Simulation summary

K3TlCo2F9 in P-3m1, no. 164 | r2SCAN+U | theoretical band gap 0.2 eV
DyYN2 in P4/mmm | HSE06 (remark: 4f levels left out) | theoretical band gap 1.0 eV
Lu2Si2O7 in P21/c | HSE06 | theoretical band gap 6.7 eV; vs measured: Lu2Si2O7 (C2/m): optical gap 7.15 eV (10 K, exciton peak in synchrotron VUV luminescence excitation)
Rb3Zn2NiF9 in P-3m1, no. 164 | r2SCAN+U | theoretical band gap 4.8 eV
Tl4Dy3BiS8 in R-3m, no. 166 | HSE06 (remark: 4f levels left out) | theoretical band gap 1.5 eV
BaSrTiSe4 in P21/m, no. 11 | r2SCAN+rVV10 | theoretical band gap 2.0 eV
Zr2Pd4ZnAl in P-3m1 | r2SCAN | theoretical band gap 0.0 eV
ordered Sr0.5Ca0.5RuO4 in P-3m1, no. 164 | HSE06 | theoretical band gap 2.5 eV
Rb2ZnSb2 in C2/m | r2SCAN+rVV10 | theoretical band gap 0.0 eV
C10H8Cl2CuN2 in P-1, no. 2 | HSE06 | theoretical band gap 3.3 eV
V3Mo(PO4)6 in P1, no. 1 | HSE06 | theoretical band gap 0.7 eV
TiCrIr2B2 in P-62m, no. 189 | r2SCAN | theoretical band gap 0.0 eV
CsKBiO3 in C2/c, no. 15 | HSE06 | theoretical band gap 0.0 eV
LaNdOs2P2O2 in P4mm, no. 99 | r2SCAN (remark: 4f levels left out) | theoretical band gap 0.0 eV
CaPd4ZnGa2 in R-3m, no. 166 | r2SCAN | theoretical band gap 0.0 eV
RhSbTe in P21/c, no. 14 | HSE06 | theoretical band gap 0.0 eV
LaGaN in R-3m, no. 166 | HSE06 | theoretical band gap 0.0 eV
ordered Li3As0.5P0.5 in P-6m2, no. 187 | r2SCAN | theoretical band gap 1.0 eV
BaZn2Bi2 in Pnma | HSE06 | theoretical band gap 0.0 eV
CaCuN in P4/mmm, no. 123 | r2SCAN | theoretical band gap 0.0 eV
Ca2SnVO6 in P21/c, no. 14 | r2SCAN+U | theoretical band gap 1.2 eV
Y4CSe3 in I4/mmm, no. 139 | r2SCAN | theoretical band gap 0.0 eV
SrAlPuO6 in P-31c, no. 163 | r2SCAN+U | theoretical band gap 1.9 eV
Pb4VSb3O13 in Cm, no. 8 | r2SCAN+U | theoretical band gap 0.1 eV